{"compound": "beta-Pb3P2O8", "space_group": "R-3m", "method": "DFT-r2SCAN", "calculated band gap [eV]": 3.83}
{"compound": "SnIn₄", "space_group": "C2/m, #12", "system": "-1.5% (001) biaxial strain", "method": "DFT-PBE", "calculated band gap [eV]": 0.00}
{"compound": "WSeTe", "system": "two-dimensional structure, under an in-plane biaxial strain of +1.2%", "method": "HSE06@PBE", "calculated band gap [eV]": 1.60}
{"compound": "VMnBa₂O₆", "space_group": "Pmm2, #25", "system": "+3% (001) biaxial strain", "method": "DFT-PBEsol", "calculated band gap [eV]": 0.00}
{"compound": "Ga₅As₃Sb₂", "space_group": "Cm, #8", "system": "-1.5% (001) biaxial strain", "method": "DFT-PBEsol", "calculated band gap [eV]": 0.00, "lab value": "GaAs0.6Sb0.4 (alloy, F-43m): band gap 0.95 eV (298 K, E0 transition; flash-evaporated films and bulk samples, optical measurement)"}
{"compound": "CdCaF₄", "space_group": "P4/mmm, #123", "system": "-0.8% (100) biaxial strain", "method": "DFT-HSE06", "calculated band gap [eV]": 6.20}
{"compound": "anatase TiO₂", "system": "[110]–[001] shear strain: +1.5%", "method": "DFT-PBEsol", "calculated band gap [eV]": 2.08, "lab value": "unstrained TiO2 (anatase, I41/amd): band gap 3.2 eV (bulk)"}
{"compound": "Nb₂AsP", "space_group": "Pc, #7", "system": "uniaxial [100] strain of -1.5%, laterally clamped", "method": "MS2", "calculated band gap [eV]": 0.00}
{"compound": "Pb₅SSe₄", "space_group": "I4/mmm, #139", "system": "-1.5% (110) biaxial strain", "method": "DFT-PBEsol", "remark": "doubtful: the gap is so narrow that the bands may be crossed or inverted", "calculated band gap [eV]": 0.05}
{"compound": "WSSe", "space_group": "P3m1, #156", "method": "HSE06@PBE", "calculated band gap [eV]": 1.25, "lab value": "WSSe (P3m1): optical gap 1.84 eV (film, 1 layer, photoluminescence band centre)"}
{"compound": "La₂S₂Te", "space_group": "I4/mmm, #139", "system": "under 2 GPa pressure", "method": "GW (G0W0 from PBE)", "calculated band gap [eV]": 1.72}
{"compound": "hexagonal Li3P", "space_group": "P63/mmc", "system": "+3% biaxial strain in the (0001) plane, other dimensions held", "method": "HSE03", "calculated band gap [eV]": 1.29}